Simulation summary

IrPt in R-3m, -1.5% biaxial strain in the (10-10) plane by PBEsol → atomic volume 14.3 Å³ per atom
orthorhombic Fe4 O11 Sr4 in Cmmm, orthorhombic, uniaxially strained by -1% along [001] by r2SCAN → atomic volume 12.0 Å³ per atom; vs measured: unstrained Fe4 O11 Sr4 (Cmmm): volume 12.17 Å³/atom (diffraction)
rhombohedral Cs1 I2 K1 in R3̄m, rhombohedral, external pressure of 2 GPa by PBE → atomic volume 45.7 Å³ per atom
In3GaN4 in P3m1 by SevenNet-l3i5+D3(BJ) (machine-learned potential) → atomic volume 14.7 Å³ per atom
brucite-type H₂CoO₂, (0001) in-plane biaxial strain of -0.8% by rev-vdW-DF2 → atomic volume 7.7 Å³ per atom
monoclinic In2 N1 Sb1 in Cm, monoclinic, uniaxially strained by -1.2% along [100] by PBEsol → atomic volume 23.1 Å³ per atom
monoclinic Nb3 O8 Ti1 in P2/m, monoclinic by rVV10 → atomic volume 11.8 Å³ per atom
CoAg2Cu in R3m, -2% uniaxial strain along [0001] by PBE → atomic volume 14.7 Å³ per atom
cubic tantalum diselenide in Pa3̄, cubic by optB88-vdW → atomic volume 22.0 Å³ per atom; vs measured: TaSe2 (P63/mmc): volume 21.58 Å³/atom (diffraction)
trigonal cadmium germanium nitride in P3m1, trigonal by PBEsol → atomic volume 13.4 Å³ per atom
monoclinic Co2 Cu1 Ru3 in Pm, monoclinic, uniaxially strained by -1% along [010] by PBE → atomic volume 12.6 Å³ per atom
tetragonal thorium germanate in I4₁/amd, tetragonal, uniaxially strained by -2% along [100] by r2SCAN → atomic volume 14.2 Å³ per atom; vs measured: unstrained ThGeO4 (I41/amd): volume 14.24 Å³/atom (diffraction)
monoclinic Fe1 Li1 S2 in C2/m, monoclinic by PET-OMat-S (machine-learned potential) → atomic volume 14.2 Å³ per atom
face-centered cubic cobalt, ferromagnetic (111) sheets with alternating magnetization by PBE → atomic volume 10.3 Å³ per atom; vs measured: Co (Fm-3m): volume 11.17 Å³/atom (diffraction)
wurtzite aluminum nitride in P6₃mc, hexagonal, uniaxially strained by -0.8% along [0001] by MEAM (force field) → atomic volume 10.4 Å³ per atom; vs measured: unstrained AlN (P63mc): volume 10.43 Å³/atom (diffraction)
orthorhombic K1 La1 O6 Ti2 in Amm2, orthorhombic by SevenNet-0 (machine-learned potential) → atomic volume 12.3 Å³ per atom
6H-ZnS in P63mc, -3% biaxial strain in the (0001) plane by Stillinger-Weber (force field) → atomic volume 19.3 Å³ per atom; vs measured: unstrained ZnS (10-layer polytype, P63mc): volume 19.76 Å³/atom (diffraction)
orthorhombic tantalum pentoxide in Cmmm, orthorhombic by PBE → atomic volume 14.0 Å³ per atom; vs measured: Ta2O5 (Pmmm): volume 12.73 Å³/atom (diffraction)
orthorhombic Au1 Cu5 Sn2 in Amm2, orthorhombic by PET-OMAD-S (machine-learned potential) → atomic volume 14.7 Å³ per atom
rhombohedral Ge1 Si2 Sn1 in R3m, rhombohedral by GFN1-xTB (tight binding) → atomic volume 24.6 Å³ per atom
Ag6SiWO8 in R3 by PET-OMat-S (machine-learned potential) → atomic volume 16.0 Å³ per atom
SiGe in Cm by Tersoff (force field) → atomic volume 21.3 Å³ per atom
Sn2Si4C5Ge in P3m1, +1% biaxial strain in the (0001) plane by rev-vdW-DF2 → atomic volume 14.2 Å³ per atom
C11b Cr₂Al in I4/mmm, tetragonal by PBEsol → atomic volume 12.2 Å³ per atom